Be$_{3}$MgTe$_{4}$ (I$\bar{4}$2m, #121) was studied in r2SCAN meta-GGA, where its average volume per atom equals 25.2 A^3/atom.

Within r²SCAN+U, Mo$_{2}$FeKO$_{8}$ (P$\bar{3}$m1, #164) is found to have an average volume per atom of 16.5 A^3/atom.

MgAl2Se4 (I-4) was studied in r²SCAN+rVV10, where its average volume per atom equals 25.1 A^3/atom.

Within r2SCAN meta-GGA, tetragonal VLaO$_{4}$ is found to have an average volume per atom of 15.2 A^3/atom. In the lab, VLaO4 (P21/c) shows a volume of 13.90 Å³/atom (293 K, diffraction).

WTeO$_{6}$ (R$\bar{3}$, #148) was studied in r2SCAN meta-GGA, where its average volume per atom equals 12.1 A^3/atom.

Sn$_{2}$LiTe$_{3}$ (P4/mmm, #123) was studied in r2SCAN meta-GGA, where its average volume per atom equals 29.6 A^3/atom.

Within r2SCAN meta-GGA, Hf2MnAl3 (R-3m) is found to have an average volume per atom of 16.9 A^3/atom.

TaCu$_{16}$Gd$_{7}$O$_{32}$ (C2, #5) was studied in HSE06 hybrid DFT, where its average volume per atom equals 11.0 A^3/atom.

Ga$_{2}$RuSb$_{6}$ (P$\bar{1}$, #2) was studied in r²SCAN+rVV10, where its average volume per atom equals 26.2 A^3/atom.

LaBiO (P4/nmm) was studied in r²SCAN+rVV10, where its average volume per atom equals 24.4 A^3/atom.

In$_{4}$Ag$_{27}$P (Pm$\bar{3}$m, #221) was studied in r2SCAN meta-GGA, where its average volume per atom equals 17.8 A^3/atom.

Within r2SCAN meta-GGA, Ba6Ca5Au4Si2 (Amm2) (no spin) is found to have an average volume per atom of 34.6 A^3/atom.

Within HSE06 hybrid DFT, wurtzite BeSe (P63mc) is found to have an average volume per atom of 17.1 A^3/atom.

Within r2SCAN meta-GGA, Ta$_{8}$C$_{6}$N$_{3}$ (P$\bar{3}$1m, #162) is found to have an average volume per atom of 11.4 A^3/atom.

Na3Be2ZnP3 (P-62m) was studied in r2SCAN meta-GGA, where its average volume per atom equals 18.3 A^3/atom.

Within r2SCAN meta-GGA, AlGa$_{2}$Nb (I$\bar{4}$m2, #119) is found to have an average volume per atom of 15.7 A^3/atom.

Mg$_{2}$Cs$_{3}$F$_{7}$ (I4/mmm, #139) was studied in r²SCAN+rVV10, where its average volume per atom equals 16.5 A^3/atom.

RuO$_{4}$ (C2/c, #15) was studied in r²SCAN+U, where its average volume per atom equals 15.6 A^3/atom.

CsNaZr6Co2P4S4 (R-3m) was studied in r2SCAN meta-GGA, where its average volume per atom equals 19.0 A^3/atom.

Sn$_{8}$AuCo$_{15}$Mn$_{8}$ (F$\bar{4}$3m, #216) was studied in r2SCAN meta-GGA, where its average volume per atom equals 13.5 A^3/atom.

Within r²SCAN+rVV10, IrBa$_{3}$O$_{6}$ (P2$_{1}$/c, #14) is found to have an average volume per atom of 16.6 A^3/atom.

Within r²SCAN+D4, rhombohedral Sb$_{2}$Te$_{3}$ (R$\bar{3}$m, #166) is found to have an average volume per atom of 33.1 A^3/atom. In the lab, it shows a volume of 31.97 Å³/atom (302 K, diffraction).

Within HSE06 hybrid DFT, InGaSb2 (Pna21) is found to have an average volume per atom of 31.8 A^3/atom.

CdSnF6 (P42/n) was studied in r²SCAN+rVV10, where its average volume per atom equals 15.5 A^3/atom. In the lab, CdSnF6 (R-3) shows a volume of 15.06 Å³/atom (diffraction).

Si$_{5}$C$_{4}$ (P$\bar{4}$m2, #115) was studied in r2SCAN meta-GGA, where its average volume per atom equals 11.6 A^3/atom.

Within r2SCAN meta-GGA, Zr$_{7}$Ba$_{6}$CsO$_{21}$ (R$\bar{3}$, #148) is found to have an average volume per atom of 15.0 A^3/atom.

Hf$_{4}$Y$_{4}$N$_{7}$ (P$\bar{3}$m1, #164) was studied in r2SCAN meta-GGA, where its average volume per atom equals 13.8 A^3/atom.

BaWSe4 (Pnma) was studied in HSE06 hybrid DFT, where its average volume per atom equals 33.0 A^3/atom.

Within r2SCAN meta-GGA, tulameenite (CuPt$_{2}$Fe) is found to have an average volume per atom of 13.7 A^3/atom.

Y$_{2}$Na$_{2}$B$_{2}$TeO$_{10}$ (P2$_{1}$/c, #14) was studied in r2SCAN meta-GGA, where its average volume per atom equals 12.1 A^3/atom. As measured, it has a volume of 12.00 Å³/atom (293 K, diffraction).

TaTiCrO$_{6}$ (Cmm2, #35) was studied in r²SCAN+U, where its average volume per atom equals 10.7 A^3/atom.

Within r2SCAN meta-GGA, Ta$_{3}$CrAl$_{3}$Zn$_{5}$N$_{12}$ (Pc, #7) is found to have an average volume per atom of 12.0 A^3/atom.